Experimentally, Pd (Fm-3m) has a volume of 14.71 Å³/atom (diffraction). palladium (Pd) [Im-3m] was studied in WC, where its volume equals 15 Å³ per atom.